First-principles data

Ti2TaVSi4 in Pmmm / r2SCAN / volume 14.4 Å³ per atom
Sb₂Se₃ in P6₁, no. 169 / PBEsol / volume 30.2 Å³ per atom; vs lab value: Sb2Se3 (Pnma): volume 26.92 Å³/atom (diffraction)
Cu₃Ti₄O₁₂ in Im3̄, no. 204 / PBEsol / volume 10.3 Å³ per atom
LiAsP₃O₁₀H in C2, no. 5 / PBEsol / volume 16.5 Å³ per atom
R8 Si in R3̄, no. 148 / spline MEAM (force field) (remark: doubtful: this method may have relaxed the cell to another structure than the given one) / volume 17.2 Å³ per atom; vs lab value: Si (Fd-3m): volume 20.02 Å³/atom (diffraction)
PbO in P63/mmc / r2SCAN / volume 17.4 Å³ per atom; vs lab value: PbO (P4/nmm): volume 19.68 Å³/atom (77 K, diffraction)
Ga2AlBAs4 in P3m1, -1.5% uniaxial strain along [1-100] / r²SCAN+D3(BJ) / volume 20.1 Å³ per atom
RbCuO in I4/mmm, no. 139, I4/mmm symmetry prior to optimization / MACE-MPA-0 (machine-learned potential) / volume 23.0 Å³ per atom; vs lab value: volume 22.04 Å³/atom (diffraction)
Mo₃InTe₃ in P6₃/m, no. 176, biaxial ε_∥ = -1.5%, (0001) plane / LDA / volume 23.2 Å³ per atom
BaTaO₃ in Pm3̄m, no. 221 / AM05 / volume 13.5 Å³ per atom
Fe₂₀In₃C₆ in Fm3̄m, no. 225 / PBE / volume 10.6 Å³ per atom
NiAs-type AlAs in P63/mmc / WC / volume 18.1 Å³ per atom; vs lab value: AlAs (F-43m): volume 22.67 Å³/atom (diffraction)
B2 CoFe in Pm3̄m, no. 221, +0.8% strain applied along the [001] axis / MEAM (force field) / volume 11.7 Å³ per atom; vs lab value: unstrained CoFe (Pm-3m): volume 11.66 Å³/atom (diffraction)
ordered Hf₀.₈Zr₀.₂C in R3̄m, no. 166 / PBEsol / volume 12.3 Å³ per atom
Cs2AgSbI6 in Fm-3m / PET-MAD-S 1.6+D3(BJ) (machine-learned potential) / volume 42.1 Å³ per atom
Dy₃Co₈Sn₄ in P6₃mc, no. 186 / PBE / volume 17.0 Å³ per atom
GeSi₂N₄ in Imma, no. 74, biaxial ε_∥ = +0.8%, (001) plane / GFN1-xTB (tight binding) / volume 9.5 Å³ per atom
Co₆HfZr₂Si₆ in C2/m, no. 12, +0.75% strain applied along the [100] axis / PBE / volume 13.5 Å³ per atom
Ge₂SiC in P6̄m2, no. 187, under 2 GPa pressure / GFN1-xTB (tight binding) (remark: doubtful: it relaxed to a cell whose proportions differ from the given one's by over 8%) / volume 23.8 Å³ per atom
Ca₂CuSbO₄ in P4/mmm, no. 123, under 5 GPa pressure / MACE-MPA-0 (machine-learned potential) / volume 13.4 Å³ per atom
B1 PbTe / revPBE / volume 36.2 Å³ per atom; vs lab value: volume 33.60 Å³/atom (diffraction)
GaIn₄P₄As in R3m, no. 160 / WC / volume 25.4 Å³ per atom
MgSb₂ in P2₁/m, no. 11 / PET-MAD-S 1.6 (machine-learned potential) (remark: doubtful: it relaxed to a cell whose proportions differ from the given one's by over 8%) / volume 30.4 Å³ per atom
PtCoNi6 in R-3m / PBEsol / volume 11.2 Å³ per atom